First-principles data

## Pb15MnS48 (P1)
r2SCAN+rVV10 results
formation energy per atom: -0.26 eV per atom

## triclinic Bi$_{3}$SbO$_{7}$ (P-1, No. 2)
r2SCAN results
formation energy per atom: -1.42 eV per atom

## tetragonal LiZnPS$_{4}$ (I-4, No. 82)
r2SCAN results
formation energy per atom: -0.79 eV per atom

## monoclinic GaMoO$_{2}$ (P2/c, No. 13)
r2SCAN results
formation energy per atom: -1.45 eV per atom

## tetragonal Ag$_{2}$GaBS$_{4}$ (I-4, No. 82)
r2SCAN+rVV10 results
formation energy per atom: -0.48 eV per atom

## zinc blende AlSb
LDA results
formation energy per atom: -0.15 eV per atom
measured: formation enthalpy -50.2 kJ/mol (cubic, 298 K)

## LaNbO4 (Cmc21)
r2SCAN results
formation energy per atom: -3.39 eV per atom

## cubic In$_{32}$C (Pm-3m, No. 221), no spin
r2SCAN results
formation energy per atom: 0.10 eV per atom

## γ-Nb4N3 (I4/mmm)
r2SCAN results
formation energy per atom: -1.14 eV per atom

## Ca2MnGaO5 (Ima2)
r2SCAN results
formation energy per atom: -2.66 eV per atom

## tetragonal CaZrV$_{2}$O$_{8}$ (I-4, No. 82)
r2SCAN results
formation energy per atom: -3.05 eV per atom

## Fe3Co7 (C2/m)
r2SCAN+rVV10 results
formation energy per atom: -0.12 eV per atom

## MgSb2O6 (P42/mnm)
r2SCAN results
formation energy per atom: -1.95 eV per atom
measured: formation enthalpy -1.996 eV per atom (at 298 K, from the Gibbs energy and entropy)

## orthorhombic ZrSI (Pmmn, No. 59)
r2SCAN+rVV10 results
formation energy per atom: -1.54 eV per atom

## 1T-HfSe2 (P-3m1)
r2SCAN+rVV10 results
formation energy per atom: -1.54 eV per atom

## monoclinic GeSeS (P2$_{1}$/c, No. 14)
HSE06+D3 results
formation energy per atom: -0.34 eV per atom

## hexagonal Ta$_{2}$Cr$_{3}$Si (P6$_{3}$/mmc, No. 194)
r2SCAN results
formation energy per atom: -0.28 eV per atom

## monoclinic Bi$_{6}$TiO$_{8}$(PO$_{4}$)$_{2}$ (C2, No. 5)
r2SCAN+rVV10 results
formation energy per atom: -2.01 eV per atom

## orthorhombic SrGa$_{2}$O$_{4}$ (Ama2, No. 40)
HSE06 results
formation energy per atom: -2.30 eV per atom

## hexagonal IrCu$_{72}$Si$_{23}$ (P-6m2, No. 187)
r2SCAN results
formation energy per atom: -0.04 eV per atom

## fergusonite LuTaO$_{4}$ (C2/c, No. 15)
HSE06 results
formation energy per atom: -3.35 eV per atom

## orthorhombic GdPd$_{2}$Ga (Pnma, No. 62)
r2SCAN results
formation energy per atom: -0.89 eV per atom

## tetragonal Ti$_{5}$Nb$_{2}$O$_{14}$ (P4$_{2}$/mnm, No. 136)
r2SCAN results
formation energy per atom: -3.16 eV per atom

## WHg7As16 (P1)
r2SCAN+rVV10 results
formation energy per atom: 0.20 eV per atom